First-principles data

Formula & Symmetry & Case & Functional & Result & measured \\
\hline
LuAu & Pm-3m, no. 221 & at the lattice parameters of MgAu & PBEsol & D(E) averaged from about 0.2 eV below to about 0.2 eV above E$_{F}$ 0.529 states/eV per atom; mean Fermi velocity ⟨v$_{F}$⟩ 7.169 10⁵ m/s; free-carrier plasma energy averaged over all directions 6.723 eV; direction-averaged ρλ 8.753 10⁻¹⁶ Ω m² & - \\
WC-type NbN & P-6m2, no. 187 & at p = 12 GPa & PBE & calculated electronic band gap 0.00 eV & NbN (Fm-3m) at ambient pressure: band gap = 0 eV (a metal, no gap) \\
Mn$_{5}$SbO$_{12}$ & C2/m, no. 12 & (001) in-plane biaxial strain of +3.6% & MACE-MPA-0+D3(BJ) (machine-learned potential) & strain energy 30.43 meV/atom; average in-plane stress (tensile positive) 10.18 GPa & - \\
HgZnSe2 & R3m & +2.4% biaxial strain in the (11-20) plane, other dimensions held & PET-MAD-S 1.6 (machine-learned potential) & strain energy 11.23 meV/atom; average in-plane stress (tensile positive) 2.708 GPa & - \\